Crystal, Symmetry, Case, Theory, Remark, Computed band gap [eV], observed
BaSbO₃, "R3̄, #148", -, HISS, -, 2.2, "BaSbO3 (breathing-distorted cubic perovskite, Fm-3m): smallest direct gap 2.54 eV (powder, 300 K, diffuse reflectance spectroscopy)"
Zr2CdC, P63/mmc, on the lattice of Zr2InC, HSE06, -, 0.0, -
V₃Ag₄, "P6/mmm, #191", -, HSE06, -, 0.0, -
Be₂Zn₃Se₅, "R3m, #160", -, HSE06, -, 3.0, -
In3Al2As5, R3m, on the lattice of In3Al2P5, PBEsol, -, 0.7, -
Sc₃N₂, "P3̄m1, #164", -, WC, -, 0.0, -
Hf3PtS3Se5, P3m1, -1% biaxial strain in the (0001) plane, HISS+SOC, -, 0.7, -
Li₃AgCl₄, "R3m, #160", biaxially strained by -1% in the (0001) plane, evGW@r2SCAN, -, 6.0, -
KBaBO3, C2/m, -, PBEsol+D3(BJ), -, 3.4, -
Sn₂Ge₂SSe₃, "R3m, #160", uniaxial strain ∥ [112̄0]: +1.5%, HSE06, -, 0.4, -
Al₃P₂Sb, "P3m1, #156", uniaxial strain ∥ [112̄0]: -2.4%, HSE06, -, 0.5, -
MgCdZn4Te6, Pmm2, -, HSE06, -, 2.1, -
MgBeSn₂P₂As₂, "P1, #1", "+3% biaxial strain parallel to (001), zero out-of-plane strain", TASK, -, 1.3, -
CrAu4, I4/m, -, HSE06, not the ground state, 0.0, -
PbSnSSe, "P2/m, #10", uniaxial strain ∥ [100]: -1.5%, r2SCAN, -, 0.0, -
Zr₂VZn, "P4/mmm, #123", keeping the Ti₂VZn lattice, HISS+SOC, -, 0.0, -
HgHf₂Ti, "P4/mmm, #123", keeping the MgHf₂Ti lattice, HSE06, -, 0.0, -
Zr₃C₂N, "P3̄m1, #164", -, HSE06, -, 0.0, -
Ru₂CuAl₃, "Cmmm, #65", keeping the Ru₂AuAl₃ lattice, HSE06, -, 0.0, -
ilmenite-type NaMnCl₃, -, biaxially strained by +1.5% in the (112̄0) plane, HSE06, -, 5.1, -
CaCu₂GaSi, "I4mm, #107", keeping the CaRh₂GaSi lattice, LAK, -, 0.0, -
SrCu₂Ga₃, "P6/mmm, #191", -, HSE06, -, 0.0, -
Ba₂ScFeO₆, "Fm3̄m, #225", -, LAK, not the ground state, 0.6, -
La₆Sb₃Se₂S, "C2/m, #12", uniaxial strain ∥ [010]: -3%, PBEsol, -, 0.0, -